First-principles data

Compound & Symmetry & Method & V/N [Å³/atom] & observed \\
\hline
EuPtCd & Pnma & DFT (r2SCAN) & 23.1 & - \\
Ba1 Br6 Sr2 & #139 & r2SCAN+rVV10 & 34.6 & - \\
ordered CsI0.8Br0.2 & #65 & hybrid DFT (HSE06) & 61.6 & - \\
Ta3Ir & Pm-3n & DFT-PBE & 17.2 & - \\
BaPdF4 & P42/mmc & DFT (r2SCAN) & 20.2 & - \\
Fe4O5 & P1 & r2SCAN+U & 11.1 & Fe4O5 (Cmcm): volume = 9.94 Å³/atom (diffraction) \\
ordered Cs0.25Rb0.5K0.25Cl & #139 & r2SCAN+rVV10 & 30.1 & - \\
B2 Ga1 O6 Y1 & #148 & DFT (r2SCAN) & 10.1 & - \\
Cs2VO2(AsO4) & Pmc21 & DFT (LDA) & 17.7 & - \\
Ca5 In1 Mg4 & #166 & DFT (r2SCAN) & 30.4 & - \\
H1 Li1 Lu2 O4 & #6 & PBE0 & 10.7 & - \\
strontium nitride hydride & #166 & r2SCANh & 19.8 & - \\
LuTaO4 & P2/c & DFT-PBE & 12.7 & volume = 11.92 Å³/atom (diffraction) \\
Mn1 Ni2 Si1 & #59 & DFT (r2SCAN) & 11.3 & - \\
B5 Mn1 W4 & #63 & DFT (r2SCAN) & 10.1 & - \\
Ba2 Cl2 O2 Pd1 & #139 & DFT (r2SCAN) & 20.8 & - \\
F3 Li1 V1 & #182 & r2SCAN+U & 11.2 & - \\
K2MgCrCl6 & I4/mmm & r2SCAN+U+rVV10 & 24.4 & - \\
MgMnO2(OH)2 & Fdd2 & PBE+U & 8.1 & - \\
Li2 O12 V5 & #1 & r2SCAN+U & 13.9 & - \\
Cs2PbAuF6 & Fm-3m & DFT (r2SCAN) & 20.1 & - \\
Mo1 O6 Sr2 Ta1 & #225 & r2SCAN+U & 13.3 & - \\
Mg2ZnP2 & P-3m1 & r2SCAN+rVV10 & 18.1 & - \\
Bi1 C1 Sm3 & #221 & DFT (r2SCAN) & 25.5 & - \\